DFT results

PET-OMat-S (machine-learned potential) gives D022 vanadium trialuminide (I4/mmm) a ΔHf of -0.28 eV/atom. Experimentally, it has a formation enthalpy of -111 kJ/mol (at 298 K, by calorimetry).